DFT results

1. CoAg3Al3(11-20) surface (space group R3m), 5.7 Å thick film: DFT-PBEsol max. atomic spin moment m_s 1.453 μ_B
2. Mn3O4 (space group I41/a): DFT-PBEsol max. atomic spin moment m_s 3.620 μ_B; vs experimental value: Mn3O4 (I41/amd): ordered moment 4.2 μB (give or take 0.1, for Mn²⁺ on the tetrahedral site, the largest, at 10 K, by neutron diffraction, on a powder of the natural mineral)
3. Cs4CrTe4 (space group I-42m), (110) surface, 15.9 Å film: BEEF-vdW max. atomic spin moment m_s 2.389 μ_B
4. YCu2O4 (space group C2/c): DFT-HSE06 max. atomic spin moment m_s 0.644 μ_B
5. NdTlS2 (space group R-3m), (11-20) surface, 4.1 Å film: PBEsol+SOC max. atomic spin moment m_s 2.863 μ_B, magnitude of the largest atomic orbital magnetic moment 1.879 μ_B
6. Cs2NaMnH6 (space group P-3m1): DFT-PBEsol max. atomic spin moment m_s 1.691 μ_B
7. MnAl5(10-10) surface (space group P-62m), 4.0 Å thick film: r2SCAN+rVV10 max. atomic spin moment m_s 3.511 μ_B
8. FeF2, (001)-oriented film, about 10 Å thick, with bromine in place of the outermost fluorine: DFT-PBEsol max. atomic spin moment m_s 3.573 μ_B
9. Ti4Pt4Ge3Si (space group Cm), neutral platinum-on-germanium antisite defect (site 1 of 3), 36 atoms/cell: DFT-r2SCAN max. atomic spin moment m_s 0.251 μ_B
10. CaRuO3 (space group R-3c), (11-20) surface, 11.0 Å film: DFT-HSE06 max. atomic spin moment m_s 1.261 μ_B
11. MnI2O6 (space group P21): DFT-PBEsol (remark: not the ground state) max. atomic spin moment m_s 4.307 μ_B; vs experimental value: ordered moment 4.26 μB (for Mn, 1.6 K, neutron powder diffraction)
12. beta-USi2(11-20) surface, 6.0 Å thick film: PBEsol+SOC (remark: doubtful: differences from other cells or methods may come from unequal k-meshes, smearings or other settings) max. atomic spin moment m_s 1.510 μ_B, magnitude of the largest atomic orbital magnetic moment 2.169 μ_B
13. Rb3FeO3 (space group C2/m): r2SCAN+rVV10 max. atomic spin moment m_s 3.682 μ_B
14. Np2Pd2In (space group P4/mbm): DFT-HSE06 (remark: not the ground state) max. atomic spin moment m_s 3.642 μ_B
15. FeSO4 (space group Pnma): r2SCAN+rVV10 max. atomic spin moment m_s 3.526 μ_B; vs experimental value: FeSO4 (CrVO4 type, Cmcm): ordered moment 4.1 μB (for Fe)
16. RbCl (space group R3m), sulfur on the chlorine site (site 2 of 2), 1 in every 14 substituted: ωB97X (remark: doubtful: differences from other cells or methods may come from unequal k-meshes, smearings or other settings) max. atomic spin moment m_s 0.533 μ_B
17. PbFe2P4O14 (space group P-1): DFT (LDA) (remark: not the ground state) max. atomic spin moment m_s 4.196 μ_B
18. Ag2PdCoF6 (space group P-1), (110) surface, 12.8 Å film: HSEsol max. atomic spin moment m_s 3.219 μ_B
19. La2FeZnO6 (space group R-3): HISS max. atomic spin moment m_s 2.080 μ_B
20. TiVO4 (space group C2221): DFT-HSE06 max. atomic spin moment m_s 0.866 μ_B
21. CsGdTe4 (space group P4/nbm): DFT-PBEsol (remark: doubtful) max. atomic spin moment m_s 6.962 μ_B
22. CuB2C8N8 (space group C2/m): r2SCAN+D3(BJ)-ATM max. atomic spin moment m_s 0.751 μ_B
23. MgRuO4 (space group I41/a): DFT-HSE06 max. atomic spin moment m_s 1.180 μ_B
24. NiTa2O6 (space group P42/mnm): PBEsol+SOC max. atomic spin moment m_s 1.542 μ_B, magnitude of the largest atomic orbital magnetic moment 0.150 μ_B; vs experimental value: ordered moment 1.93 μB (for Ni, at 2 K, by neutron diffraction, on a powder)
25. CoCu(0001) surface (space group R-3m), 16.4 Å thick film: DFT-HSE06 max. atomic spin moment m_s 2.033 μ_B
26. Cs2NpBr6 (space group Fm-3m), (111) surface, 6.3 Å film: DFT-PBEsol max. atomic spin moment m_s 2.965 μ_B
27. PtS (space group P42/mmc), V substituting for Pt, 1 in 16: DFT-PBEsol max. atomic spin moment m_s 2.344 μ_B
28. KMnSbI6(11-20) surface (space group P312), 15.1 Å thick film: DFT-r2SCAN (remark: doubtful: the result may have an error that comes from the set-up or the analysis) max. atomic spin moment m_s 4.627 μ_B
29. FrCoF3 (space group P63/mmc), copper on the cobalt site, 1 in every 6 substituted: DFT-r2SCAN (remark: doubtful: the run may have ended in a false, metastable or unconverged electronic or spin state) max. atomic spin moment m_s 2.773 μ_B
30. UGeO4 (space group I41/a), (001) surface, 5.5 Å film: DFT-r2SCAN (remark: doubtful: the cell isn't fully relaxed) max. atomic spin moment m_s 2.006 μ_B
31. BaSr2FeO5, (010) film, about 12 Å thick (on the ordered crystal's own axes), with Se for the outermost O: DFT-HSE06 max. atomic spin moment m_s 4.045 μ_B
32. Sc2CdSe4 (space group I41/amd), titanium on the scandium site, 1 in every 8 substituted: MS0 max. atomic spin moment m_s 0.847 μ_B